Simulation summary

Within PBEsol+U+D3, AgSO3 (space group P21/m) is found to have a calculated direct band gap of 1.329 eV.

Rb2NiTe2 (space group Immm) (+1% [010] uniaxial strain) was studied in DFT-PBE, where its calculated direct band gap equals 0.636 eV.

Within GW (G₀W₀@PBE), ScYN2 (space group P3m1) is found to have a calculated direct band gap of 2.912 eV.

As measured, Cd0.5Zn0.5S0.5Se0.5 (wurtzite, P63mc) has a band gap of 2.45 eV (film, 300 K, optical transmission). CdZnSSe (space group P3m1) was studied in GW (G₀W₀@PBE), where its calculated direct band gap equals 1.946 eV.

Within PBE+D3(BJ), Cd3S2Se (space group I-4m2) is found to have a calculated direct band gap of 0.887 eV.

In the lab, HfO2 (monoclinic, P21/c) shows a smallest direct gap of 5.61 eV (powder, 300 K, diffuse reflectance). Within DFT-PBEsol, o-hafnium dioxide (space group Pca21) is found to have a calculated direct band gap of 4.557 eV.

Within GW (G₀W₀@PBEsol), tetragonal LaOCl (space group P4/nmm) (+4.5% biaxial strain in the (100) plane) is found to have a calculated direct band gap of 7.405 eV.

Within DFT-PBEsol, Ga2Al2SbPAs2 (space group Aem2) ((010) in-plane biaxial strain of -1.5%) is found to have a calculated direct band gap of 0.580 eV.

Ge2SiN4 (space group Pm) (-2% [010] uniaxial strain) was studied in DFT-HSE06, where its calculated direct band gap equals 4.777 eV.

LiInPI (space group R3m) was studied in PBE+D3(BJ), where its calculated direct band gap equals 1.068 eV.

GeSi2O6 (space group C222) (+1% [010] uniaxial strain) was studied in HSEsol, where its calculated direct band gap equals 6.164 eV.

Within LAK, a 2D sheet of InSbSeTe2 (isotropic in-plane strain of -1%) is found to have a calculated direct band gap of 1.073 eV.

Within DFT-PBEsol, K2AgGaF6 (space group Fm-3m) (at the lattice parameters of K2AgInF6) (remark: doubtful) is found to have a calculated direct band gap of 2.218 eV.

Within HSE06@PBE, Ba2CaMoO6 (space group Fm-3m) is found to have a calculated direct band gap of 3.991 eV.

Sc5AlN6 (space group C2/m) was studied in DFT-PBEsol (remark: doubtful: the gap is so narrow that the bands may be crossed or inverted), where its calculated direct band gap equals 0.628 eV.

GaB7N8 (space group Imm2) was studied in rev-vdW-DF2, where its calculated direct band gap equals 1.785 eV.